{"formula": "BaMnF4", "sg": "Cmc21", "xc": "vdW-DF-cx", "Mn spin magnetic moment ms [μB]": 4.08, "experiment": "ordered moment = 4.8 μB (for Mn, neutron diffraction)"}
{"formula": "sodium trititanate", "sg": "No. 11", "xc": "AM05", "remark": "without LO-TO splitting", "highest phonon wavenumber at q = 0 (without LO–TO splitting) [1/cm]": 885}
{"formula": "alpha-cobalt orthosilicate", "xc": "AM05", "mean atomic volume [Å³/atom]": 10.0, "experiment": "volume = 10.62 Å³/atom (diffraction)"}
{"formula": "rutile manganese(II) fluoride", "case": "r2SCAN+U relaxed structure", "xc": "HSE06", "computed E_gap [eV]": 4.78, "experiment": "band gap = 9.0 eV (rutile)"}
{"formula": "zirconium silicon sulfide", "sg": "No. 129", "xc": "rev-vdW-DF2", "sound velocity, longitudinal [km s⁻¹]": 7.24, "transverse sound velocity vt [km s⁻¹]": 4.36, "Debye temperature [K]": 557}
{"formula": "orthorhombic CsPbBr3", "sg": "Pnma", "xc": "r2SCAN0", "computed E_gap [eV]": 3.58}
{"formula": "B11 ZrAg", "sg": "P4/nmm", "xc": "vdW-DF3-opt2", "cell length a [Å]": 3.469, "c-axis lattice parameter [Å]": 6.563, "experiment": "a = 3.471, c = 6.603 Å (B11)"}
{"formula": "cotunnite-type thorium disulfide", "xc": "rVV10", "cell length a [Å]": 7.352, "b-axis lattice constant [Å]": 4.334, "c-axis lattice parameter [Å]": 8.733, "experiment": "a = 7.263, b = 4.267, c = 8.617 Å (diffraction, on the paper's own axes)"}
{"formula": "chalcopyrite silver gallium telluride", "xc": "r2SCAN+rVV10, corrected for spin-orbit coupling", "formation enthalpy [eV atom⁻¹]": -0.29, "experiment": "formation enthalpy = -119.6 kJ/mol (298 K, EMF)"}
{"formula": "wulfenite (PbMoO4)", "sg": "I41/a", "xc": "PBE+U", "remark": "the highest of several in any direction", "LO phonon frequency at Γ [1/cm]": 864}
{"formula": "LaNi12B6", "sg": "No. 36", "xc": "BLYP", "formation enthalpy [eV atom⁻¹]": -0.34}
{"formula": "zircon-type europium orthovanadate", "xc": "PBE+D3", "formation enthalpy [eV atom⁻¹]": -2.76}
{"formula": "rutile FeF2", "sg": "P42/mnm", "xc": "r2SCAN+rVV10", "cohesive energy [eV atom⁻¹]": 4.62, "experiment": "cohesive energy = 4.29 eV per atom (heats of formation)"}
{"formula": "K2EuGeSe5", "sg": "No. 14", "xc": "RPBE", "remark": "it relaxed far from the starting structure", "Eu spin magnetic moment ms [μB]": 6.81}
{"formula": "chalcopyrite lithium gallium telluride", "case": "based on the r²SCAN-rVV10 crystal structure", "xc": "DD-RSH-CAM with spin-orbit coupling", "computed minimum direct band gap [eV]": 2.85, "experiment": "band gap = 2.41 eV (chalcopyrite, single crystal, 298 K)"}
{"formula": "delafossite silver indium oxide", "sg": "No. 166", "case": "r2SCAN-optimized structure", "xc": "G0W0@r2SCAN", "computed E_gap [eV]": 1.84, "experiment": "band gap = 2.05 eV (3-layer polytype, powder, diffuse reflectance)"}
{"formula": "Tl2CdSnSe4", "sg": "No. 121", "xc": "r²SCAN", "cell length a [Å]": 8.161, "c-axis lattice parameter [Å]": 6.933, "experiment": "a = 8.048, c = 6.857 Å (X-ray diffraction)"}
{"formula": "CsBiGeS4", "sg": "No. 14", "xc": "RPBE", "formation enthalpy [eV atom⁻¹]": -0.64}
{"formula": "Tl2Hg3Se4", "sg": "No. 15", "case": "based on the r²SCAN-rVV10 crystal structure", "xc": "HSE06 with spin-orbit coupling", "computed E_gap [eV]": 1.74, "experiment": "optical gap = 1.57 eV (at an unstated temperature)"}
{"formula": "thallium cadmium sulfate", "sg": "No. 198", "xc": "r2SCAN+rVV10, corrected for spin-orbit coupling", "computed E_gap [eV]": 4.80}
{"formula": "mercurous fluoride", "sg": "No. 139", "xc": "r2SCAN+D4", "cell length a [Å]": 3.636, "c-axis lattice parameter [Å]": 10.986, "experiment": "a = 3.67, c = 10.9 Å (D3_1 type)"}
{"formula": "zinc-blende AlP", "sg": "F-43m", "case": "on the r2SCAN structure", "xc": "evGW0", "computed minimum direct band gap [eV]": 4.59, "experiment": "smallest direct gap = 3.62 eV (zincblende, 298 K)"}
{"formula": "orthorhombic divanadium carbide", "xc": "BEEF-vdW", "cell length a [Å]": 4.545, "b-axis lattice constant [Å]": 5.746, "c-axis lattice parameter [Å]": 5.027, "experiment": "a = 4.57, b = 5.742, c = 5.026 Å (diffraction, on the paper's own axes)"}
{"formula": "scheelite-type barium tungstate", "sg": "No. 88", "xc": "r²SCAN", "remark": "the highest polar mode's", "TO phonon frequency at Γ [1/cm]": 811}
{"formula": "double perovskite Ba2CoWO6", "xc": "PBEsol", "formation enthalpy [eV atom⁻¹]": -2.39}
{"formula": "antifluorite beryllium carbide", "xc": "r2SCAN0", "C33 [GPa]": 632, "C44 [GPa]": 222, "C66 [GPa]": 222}
{"formula": "zirconium dodecaboride", "sg": "No. 225", "xc": "r2SCAN, at 300 K with vibrations", "mean atomic volume [Å³/atom]": 7.9, "experiment": "volume = 7.82 Å³/atom (293 K, diffraction)"}
{"formula": "rock salt sodium bromide", "sg": "No. 225", "xc": "optB86b-vdW", "TO phonon frequency at Γ [1/cm]": 142, "experiment": "zone-centre TO phonon = 134 cm⁻¹ (infrared reflectivity oscillator fit)"}
{"formula": "TlHgCl3", "sg": "No. 62", "xc": "HSE06", "mean atomic volume [Å³/atom]": 31.6}
{"formula": "HgSb4S8", "sg": "C2/c", "xc": "BLYP", "remark": "it relaxed far from the starting structure", "mean atomic volume [Å³/atom]": 35.2, "experiment": "volume = 24.23 Å³/atom (diffraction)"}
{"formula": "lithium metasilicate", "sg": "No. 36", "xc": "r²SCAN", "formation enthalpy [eV atom⁻¹]": -2.73, "experiment": "formation enthalpy = -1653 kJ/mol (orthorhombic)"}
{"formula": "chalcopyrite TlCuSe2", "xc": "r2SCAN+D4", "mean atomic volume [Å³/atom]": 25.4, "experiment": "volume = 24.81 Å³/atom (diffraction)"}